Computed values

Calculations on a sheet of PdNb2Te6 (+1.5% biaxial strain in its plane) with GGA-PBEsol yield an electronic density of states near the Fermi level (within about 0.2 eV) of 0.306 states/eV per atom, an energy relative to the unstrained structure of 3.234 meV/atom and a mean in-plane 2D stress (positive = tensile) of 0.986 N/m. Calculations on Ru2PtNi2Si10 (space group R3m) with PET-OMat-S (machine-learned potential) (remark: without LO-TO splitting) yield a highest-frequency Γ mode without LO–TO splitting of 362 1/cm. Calculations on Ni3Si (space group Fm-3m) with PET-OMat-S (machine-learned potential) yield a formation enthalpy of -0.37 eV/atom. In the lab, Ni3Si (Pm-3m) shows a formation enthalpy of -149 kJ/mol (298 K). Calculations on Al4P3As (space group P-4m2) with GGA-PBE yield a theoretical density of 2.663 g cm⁻³, an average nearest-neighbor distance ⟨d_NN⟩ of 2.400 Å, an a-axis lattice constant of 3.933 Å, a unit cell dimension c of 11.12 Å and an average nearest-neighbor distance at the 4-coordinate Al site of 2.408 Å. Calculations on TaTiS2Se2 (space group C2/m) (+1.5% biaxial strain in the (100) plane, other dimensions held) with PBE+D3(BJ) yield an electronic density of states near the Fermi level (within about 0.2 eV) of 0.437 states/eV per atom, an energy relative to the unstrained structure of 4.606 meV/atom and an average in-plane stress (tensile positive) of 2.567 GPa. Calculations on TiRuO3 (space group Cc) with r²SCAN yield an electron effective mass of 1.41 mₑ. Calculations on MnSe2O6 (space group P21/c) (-1.5% uniaxial strain along [001]) with WC yield a calculated band gap of 1.29 eV. Calculations on CSi7 (space group Amm2) (+2.4% biaxial strain in the (100) plane, other dimensions held) with r²SCAN yield an average nearest-neighbor distance ⟨d_NN⟩ of 2.178 Å, a shortest bond length from C to its first coordination sphere of 2.039 Å and a longest center-to-vertex distance in the C coordination polyhedron of 2.156 Å. Calculations on beta-NaS (space group P63/mmc) with PBE+D3 yield a V/N of 22.0 Å³ per atom. Experiment gives NaS (R-3m) a volume of 26.23 Å³/atom (diffraction). With PBEsol+D3, we obtain for a sheet of In2SeS (remark: doubtful) a harmonic average of the effective mass of holes over crystal directions of 3.810 mₑ. Calculations on ScVH2 (space group Pmmm) with GGA-PBEsol yield a lowest ω_opt(Γ) (< 0 if imaginary) of 169.2 1/cm. Calculations on Cr3GaO (space group Pm-3m) with GGA-PBE yield an electronic density of states near the Fermi level (within about 0.2 eV) of 0.988 states/eV per atom.